DFT results

We ran DFT-HSE06 on WB2 [R-3m] (remark: without LO-TO splitting) and found that its highest phonon wavenumber at q = 0 (without LO–TO splitting) is 929 cm^-1. When hexagonal PtNi$_5$ [P$\bar{6}$m2, #187] (+0.75% equibiaxial strain in (0001)) is calculated with DFT (LDA), the D(E) averaged from about 0.2 eV below to about 0.2 eV above E$_F$ is 1.978 states/eV per atom, the DOS spin polarization near E$_F$ is -79.74 %, the largest local spin magnetic moment μ$_{spin}$ is 0.654 μ_B, the E(ε) − E(0) is 1.440 meV atom⁻¹ and the average in-plane stress (tensile positive) is 2.984 GPa. We ran HSE12 on Pb3CdSe4 [C2/m] (-2.25% biaxial strain in the (010) plane) (remark: doubtful: the k-points may have missed a band edge, or a crossing of bands) and found that its theoretical bandgap energy is 1.35 eV. We ran DFT-PBEsol on In2GaAlSe4 [C2] (+1.5% biaxial strain in the (001) plane) and found that its E(ε) − E(0) is 1.768 meV atom⁻¹ and its average in-plane stress (tensile positive) is 0.688 GPa. We ran MACE-MPA-0+D3(BJ) (machine-learned potential) on trigonal Se [P3121] (+1.6% biaxial strain in the (11-20) plane) and found that its E(ε) − E(0) is 1.610 meV atom⁻¹ and its average in-plane stress (tensile positive) is 0.555 GPa. We ran DFT-r2SCAN on Sn4Si3C [P3m1] (+0.75% biaxial strain in the (0001) plane) and found that its min. optical phonon freq. at Γ (imag. as negative) is 47.12 cm^-1. When tetragonal ZrTaRh$_2$ [P4/mmm, #123] is calculated with DFT-HSE06, the elastic constant C$_{44}$ is 53.60 GPa. We ran DFT-r2SCAN on Nb3Mo2Co [P4/mmm] and found that its D(E) averaged from about 0.4 eV below to about 0.4 eV above E$_F$ is 0.851 states/eV per atom. We ran DFT-PBEsol on trigonal ZrHf$_3$Al$_2$C$_2$ [P3m1, #156] (in the ZrNb$_3$Al$_2$C$_2$ lattice) (remark: doubtful: the average over energy may be far from the value at the Fermi level itself, and can even change the other way) and found that its D(E) averaged from about 0.2 eV below to about 0.2 eV above E$_F$ is 0.381 states/eV per atom. We ran PET-OMat-S (machine-learned potential) on tetragonal MoIr [P4/mmm, #123] (remark: without LO-TO splitting) and found that its highest phonon wavenumber at q = 0 (without LO–TO splitting) is 157 cm^-1. When unstrained NiSi (Pnma) is measured, the volume is 12.09 Å³/atom (diffraction). When B20 NiSi [P213] (-2.4% uniaxial strain along [001]) is calculated with DFT-HSE06, the mean atomic volume is 11.1 Å3/atom. We ran DFT-r2SCAN on Ba2InO3F [P4/nmm] (-2% biaxial strain in the (001) plane) (remark: without LO-TO splitting) and found that its highest phonon wavenumber at q = 0 (without LO–TO splitting) is 639 cm^-1. When rhombohedral Pb$_7$SSe$_5$Te [R3m, #160] is calculated with HISS, the theoretical minimum direct energy gap is 0.834 eV. When monoclinic Fr$_3$HBrCl [C2/m, #12] is calculated with DFT-HSE06 (remark: doubtful), the hole eff. mass (directional harmonic avg.) is 6.650 m0. When LiCdAlTe3 [Cm] is calculated with DFT-PBEsol, the E$_{form}$ is -0.56 eV per atom. We ran rVV10 on rhombohedral WMoO$_4$ [R3m, #160] and found that its min. optical phonon freq. at Γ (imag. as negative) is 28.40 cm^-1. When Hg2SSe [I-42d] is calculated with DFT-r2SCAN, the min. optical phonon freq. at Γ (imag. as negative) is 14.78 cm^-1. When tetragonal CaFe$_2$Si$_2$ [I4/mmm, #139] (ε_[100] = -2%, uniaxial) is calculated with HSE12, the theoretical bandgap energy is 0.00 eV. We ran HISS on rhombohedral RuPd [R$\bar{3}$m, #166] and found that its D(E) averaged from about 0.2 eV below to about 0.2 eV above E$_F$ is 0.955 states/eV per atom and its average Fermi velocity is 5.198 10⁵ m/s. When tetragonal Mg$_2$AgAlTe$_4$ [I$\bar{4}$2m, #121] is calculated with DFT-PBEsol, the mean atomic volume is 31.6 Å3/atom. We ran DFT (LDA) on Hg3SSe2 [Cmc21] and found that its E$_{form}$ is -0.20 eV per atom. When tetragonal Zr$_2$Si$_2$TeSe [P4mm, #99] is calculated with DFT-r2SCAN, the mean atomic volume is 20.9 Å3/atom. When orthorhombic Sr$_2$Ru$_4$Ge$_2$AsP [Amm2, #38] (+2% equibiaxial strain in (100)) is calculated with MACE-MPA-0 (machine-learned potential) (remark: without LO-TO splitting), the highest phonon wavenumber at q = 0 (without LO–TO splitting) is 338 cm^-1. When triclinic Si$_5$Ge$_3$ [P1, #1] is calculated with PET-OMat-S (machine-learned potential), the E$_{form}$ is 0.17 eV per atom.